compound & space group & method & remark & result & measured \\
\hline
topaz-type Al2GeO4F2 & - & r²SCAN & - & pressure coefficient of the band gap dE_g/dP 51.1 meV/GPa; theoretical volumetric deformation potential of the energy gap -7.39 eV; theoretical direct-gap volume deformation potential aV -7.39 eV; bulk modulus of elasticity 145 GPa & - \\
trigonal VNbBaO6 & P3, no. 143 & r²SCAN & - & pressure coefficient of the band gap dE_g/dP -11.8 meV/GPa; theoretical volumetric deformation potential of the energy gap 0.95 eV; theoretical direct-gap volume deformation potential aV 0.64 eV; bulk modulus of elasticity 79.9 GPa & - \\
monoclinic Co3TiP4O16 & Pm, no. 6 & r2SCAN+U & - & pressure coefficient of the band gap dE_g/dP -9.4 meV/GPa; theoretical volumetric deformation potential of the energy gap 0.60 eV; theoretical direct-gap volume deformation potential aV 0.13 eV; d ln μ/d ln V of the magnetic moment μ 0.04; bulk modulus of elasticity 63.7 GPa & - \\
trigonal RhFeSrO6 & P312, no. 149 & r2SCAN+U & - & pressure coefficient of the band gap dE_g/dP 10.3 meV/GPa; theoretical volumetric deformation potential of the energy gap -0.98 eV; theoretical direct-gap volume deformation potential aV -1.00 eV; d ln μ/d ln V of the magnetic moment μ 0.69; bulk modulus of elasticity 95.2 GPa & - \\
type-I clathrate tin & Pm-3n, no. 223 & r²SCAN & - & pressure coefficient of the band gap dE_g/dP 80.0 meV/GPa; theoretical volumetric deformation potential of the energy gap -2.98 eV; theoretical direct-gap volume deformation potential aV -3.02 eV; bulk modulus of elasticity 37.3 GPa & Sn (I41/amd): bulk modulus = 54.2 GPa (isothermal) \\
tetragonal AlHg2AgS4 & I-42m, no. 121 & r²SCAN & - & pressure coefficient of the band gap dE_g/dP 42.4 meV/GPa; theoretical volumetric deformation potential of the energy gap -2.69 eV; theoretical direct-gap volume deformation potential aV -2.47 eV; bulk modulus of elasticity 63.4 GPa & - \\
BaLaAgTe3 & Cmcm & r2SCAN+rVV10 & - & pressure coefficient of the band gap dE_g/dP -52.4 meV/GPa; theoretical volumetric deformation potential of the energy gap 1.92 eV; theoretical direct-gap volume deformation potential aV 0.79 eV; bulk modulus of elasticity 36.6 GPa & - \\
monoclinic lithium manganese oxide & C2/m, no. 12 & r2SCAN+U & - & pressure coefficient of the band gap dE_g/dP -3.2 meV/GPa; theoretical volumetric deformation potential of the energy gap 0.43 eV; theoretical direct-gap volume deformation potential aV 1.45 eV; d ln μ/d ln V of the magnetic moment μ 0.29; bulk modulus of elasticity 132 GPa & LiMn2O4 (cubic spinel, Fd-3m): bulk modulus = 119 GPa (powder, 300 K, high-pressure synchrotron XRD) \\
Fe2OF3 & Amm2 & r2SCAN+U & - & pressure coefficient of the band gap dE_g/dP -5.3 meV/GPa; theoretical volumetric deformation potential of the energy gap 0.71 eV; theoretical direct-gap volume deformation potential aV 2.30 eV; d ln μ/d ln V of the magnetic moment μ 0.12; bulk modulus of elasticity 133 GPa & - \\
rhombohedral Sr3Ga2Se6O18 & R-3c, no. 167 & r²SCAN & - & pressure coefficient of the band gap dE_g/dP -22.6 meV/GPa; theoretical volumetric deformation potential of the energy gap 1.22 eV; theoretical direct-gap volume deformation potential aV 0.69 eV; bulk modulus of elasticity 54.0 GPa & - \\
monoclinic MoCs2O2S2 & P21/c, no. 14 & r2SCAN+rVV10 & - & pressure coefficient of the band gap dE_g/dP -37.5 meV/GPa; theoretical volumetric deformation potential of the energy gap 0.66 eV; theoretical direct-gap volume deformation potential aV 1.08 eV; bulk modulus of elasticity 17.6 GPa & - \\
orthorhombic tellurium dioxide & Pnma, no. 62 & r2SCAN+rVV10 & - & pressure coefficient of the band gap dE_g/dP -15.3 meV/GPa; theoretical volumetric deformation potential of the energy gap 0.54 eV; theoretical direct-gap volume deformation potential aV 0.26 eV; bulk modulus of elasticity 35.1 GPa & TeO2 (P41212): bulk modulus = 46 GPa \\
Bi2Se2S & R-3m & r2SCAN+rVV10 & - & pressure coefficient of the band gap dE_g/dP -141 meV/GPa; theoretical volumetric deformation potential of the energy gap 4.39 eV; theoretical direct-gap volume deformation potential aV 4.39 eV; bulk modulus of elasticity 31.1 GPa & - \\
cubic AuSr2P & Fm-3m, no. 225 & r2SCAN+rVV10 & - & pressure coefficient of the band gap dE_g/dP -14.4 meV/GPa; theoretical volumetric deformation potential of the energy gap 0.75 eV; theoretical direct-gap volume deformation potential aV 0.74 eV; bulk modulus of elasticity 51.8 GPa & - \\
monoclinic Au2LaO4 & C2/c, no. 15 & r²SCAN & - & pressure coefficient of the band gap dE_g/dP -1.4 meV/GPa; theoretical volumetric deformation potential of the energy gap 0.20 eV; theoretical direct-gap volume deformation potential aV 0.04 eV; d ln μ/d ln V of the magnetic moment μ 0.18; bulk modulus of elasticity 140 GPa & - \\
monoclinic SrScO5As & C2/c, no. 15 & r²SCAN & - & pressure coefficient of the band gap dE_g/dP 13.9 meV/GPa; theoretical volumetric deformation potential of the energy gap -1.32 eV; theoretical direct-gap volume deformation potential aV -1.32 eV; bulk modulus of elasticity 95.5 GPa & - \\
trigonal Pd2TlSe3 & P-3m1, no. 164 & r²SCAN & - & pressure coefficient of the band gap dE_g/dP -308 meV/GPa; theoretical volumetric deformation potential of the energy gap 7.53 eV; theoretical direct-gap volume deformation potential aV 3.66 eV; bulk modulus of elasticity 24.5 GPa & - \\
Cs3Rb2InBr6 & C2/m & r2SCAN+rVV10 & - & pressure coefficient of the band gap dE_g/dP -108 meV/GPa; theoretical volumetric deformation potential of the energy gap 1.69 eV; theoretical direct-gap volume deformation potential aV 1.46 eV; bulk modulus of elasticity 15.6 GPa & - \\
LaSc(PO4)2 & P-3m1 & r²SCAN & - & pressure coefficient of the band gap dE_g/dP 46.9 meV/GPa; theoretical volumetric deformation potential of the energy gap -5.59 eV; theoretical direct-gap volume deformation potential aV -5.66 eV; bulk modulus of elasticity 119 GPa & - \\
monoclinic Sn2PdSr2O8 & C2/m, no. 12 & r²SCAN & - & pressure coefficient of the band gap dE_g/dP 14.7 meV/GPa; theoretical volumetric deformation potential of the energy gap -1.63 eV; theoretical direct-gap volume deformation potential aV -1.59 eV; bulk modulus of elasticity 111 GPa & - \\
Cs3ZnI5 & Pnma & r2SCAN+rVV10 & - & pressure coefficient of the band gap dE_g/dP 16.1 meV/GPa; theoretical volumetric deformation potential of the energy gap -0.19 eV; theoretical direct-gap volume deformation potential aV -0.19 eV; bulk modulus of elasticity 11.9 GPa & - \\
orthorhombic Li2CsCl3 & Pbcn, no. 60 & r2SCAN+rVV10 & - & pressure coefficient of the band gap dE_g/dP 197 meV/GPa; theoretical volumetric deformation potential of the energy gap -4.17 eV; theoretical direct-gap volume deformation potential aV -4.17 eV; bulk modulus of elasticity 21.1 GPa & - \\
rhombohedral Ba2SrP2O8 & R-3m, no. 166 & r²SCAN & - & pressure coefficient of the band gap dE_g/dP 48.0 meV/GPa; theoretical volumetric deformation potential of the energy gap -4.00 eV; theoretical direct-gap volume deformation potential aV -4.14 eV; bulk modulus of elasticity 83.3 GPa & - \\
rhombohedral InAsF6 & R-3, no. 148 & r²SCAN & - & pressure coefficient of the band gap dE_g/dP -212 meV/GPa; theoretical volumetric deformation potential of the energy gap 4.10 eV; theoretical direct-gap volume deformation potential aV 3.85 eV; bulk modulus of elasticity 19.3 GPa & - \\
CsDy2Ag3Te5 & Cmcm & r2SCAN+rVV10 & 4f levels left out & pressure coefficient of the band gap dE_g/dP -75.1 meV/GPa; theoretical volumetric deformation potential of the energy gap 2.91 eV; theoretical direct-gap volume deformation potential aV 2.27 eV; bulk modulus of elasticity 38.8 GPa & - \\
rhombohedral MoMg3O6 & R-3, no. 148 & r²SCAN & - & pressure coefficient of the band gap dE_g/dP 12.4 meV/GPa; theoretical volumetric deformation potential of the energy gap -1.81 eV; theoretical direct-gap volume deformation potential aV -2.07 eV; bulk modulus of elasticity 145 GPa & - \\
tetragonal Sr4GeP4 & P42/nmc, no. 137 & r2SCAN+rVV10 & - & pressure coefficient of the band gap dE_g/dP -27.3 meV/GPa; theoretical volumetric deformation potential of the energy gap 1.42 eV; theoretical direct-gap volume deformation potential aV 1.42 eV; bulk modulus of elasticity 51.9 GPa & - \\
orthorhombic AuO2F & C2221, no. 20 & r2SCAN+rVV10 & - & pressure coefficient of the band gap dE_g/dP -56.9 meV/GPa; theoretical volumetric deformation potential of the energy gap 2.18 eV; theoretical direct-gap volume deformation potential aV 0.92 eV; bulk modulus of elasticity 38.3 GPa & - \\
C4H4O5N & P-1 & r2SCAN+rVV10 & - & pressure coefficient of the band gap dE_g/dP 26.7 meV/GPa; theoretical volumetric deformation potential of the energy gap -0.49 eV; theoretical direct-gap volume deformation potential aV -0.74 eV; bulk modulus of elasticity 18.5 GPa & - \\
monoclinic Hg7Ag2P8Br6 & C2/m, no. 12 & r²SCAN & - & pressure coefficient of the band gap dE_g/dP 10.4 meV/GPa; theoretical volumetric deformation potential of the energy gap -0.53 eV; theoretical direct-gap volume deformation potential aV 0.55 eV; bulk modulus of elasticity 50.8 GPa & - \\
monoclinic Mo4Bi2BaO16 & C2/c, no. 15 & r²SCAN & - & pressure coefficient of the band gap dE_g/dP -91.6 meV/GPa; theoretical volumetric deformation potential of the energy gap 3.98 eV; theoretical direct-gap volume deformation potential aV 4.02 eV; bulk modulus of elasticity 43.4 GPa & - \\
monoclinic hafnium selenite & P21/c, no. 14 & r²SCAN & - & pressure coefficient of the band gap dE_g/dP -88.8 meV/GPa; theoretical volumetric deformation potential of the energy gap 2.74 eV; theoretical direct-gap volume deformation potential aV 2.74 eV; bulk modulus of elasticity 30.8 GPa & - \\